First-principles data

formula  space group  case  functional  mean atomic volume [Å^3/atom]  measured
BiLi2SbO4  Pmma, no. 51  -  GGA-PBE  14  -
ordered Sc0.75Ga0.25N  C2/m, no. 12  -  GGA-PBEsol  11  -
wurtzite aluminum phosphide  -  -  GGA-PBEsol  20  -
BiNaNH  R3m, no. 160  -  vdW-DF  17  -
ordered Ge0.1Si0.9  R3m, no. 160  (0001) in-plane biaxial strain of -1.5%  SevenNet-0 (machine-learned potential)  20  -
SnHfO4  P2/c, no. 13  -  SevenNet-l3i5+D3(BJ) (machine-learned potential)  14  -
rutile NiF2  P42/mnm  -  GGA-PBEsol  11  volume = 11.11 Å³/atom (diffraction)
cubic perovskite cesium lead bromide  -  -  GGA-PBEsol  41  volume = 40.45 Å³/atom (diffraction)